Relaxed structures from a DFT study of Ga on Ba's site in BaTiO3 (R3m)

They can include metastable forms and reference structures, such as a clean host or a free molecule. Learned potentials proposed many of the starting structures, and made any amorphous part.

A periodic cell (Ba11GaO36Ti12, charge +1), relaxed in r2SCAN with forces of up to 0.18 eV/Å left:
60
Lattice="-5.6797 6.5584 -4.6628 2.8399 8.198 4.6628 5.6797 6.5584 -4.6628" pbc="T T T"
Ba 0.05 9.852 -6.964
O 2.813 9.875 -6.984
O -2.879 9.811 -6.923
O 1.408 12.305 -6.884
Ti -2.728 8.272 -5.823
Ti 0.131 13.047 -5.829
Ti 2.987 8.115 -5.747
O -0.036 11.505 -4.653
O 1.375 13.94 -4.66
O -3.097 6.566 -4.625
Ba 0.013 6.553 -4.622
O 2.79 6.566 -4.621
O -1.472 8.981 -4.628
O 1.382 9.032 -4.602
O 4.231 9.04 -4.628
Ba -2.812 11.478 -4.612
Ba 2.874 11.463 -4.607
O 4.214 13.983 -4.603
Ba 0.011 16.372 -4.596
O 2.83 16.449 -4.611
Ti 3.014 4.976 -3.486
Ti 5.732 9.668 -3.479
Ti -2.737 4.85 -3.397
Ti 0.123 9.765 -3.438
Ti 2.964 14.729 -3.44
Ba 0.159 13.032 -2.421
Ba 0.053 3.245 -2.267
O 4.208 5.726 -2.28
O -1.446 5.757 -2.326
O 1.371 5.781 -2.251
Ba -2.83 8.156 -2.313
O -0.02 8.245 -2.301
Ba 2.891 8.173 -2.299
O 5.664 8.251 -2.28
O 1.383 10.628 -2.313
O 7.092 10.7 -2.261
O 2.839 13.122 -2.301
Ba 5.731 13.106 -2.272
O 1.342 15.572 -2.251
O 4.199 15.56 -2.305
O -1.48 10.721 -2.247
O 4.21 10.675 -2.241
O -2.854 13.262 -2.083
Ti -2.855 11.349 -1.16
Ti 0.072 6.477 -1.12
Ti 2.97 11.49 -1.123
Ga -1.924 14.221 -0.706
O -0.038 4.994 0.011
Ba 0.003 9.852 0.028
O 1.34 12.338 0.049
O 4.186 12.29 0.026
O -1.549 12.498 0.038
O 1.392 2.553 0.098
O 1.411 7.391 0.087
O 4.184 7.42 0.128
O 2.823 9.841 0.095
O 7.008 12.278 0.097
Ti 2.839 8.216 1.096
O 1.318 9.07 2.373
O 4.113 8.945 2.572
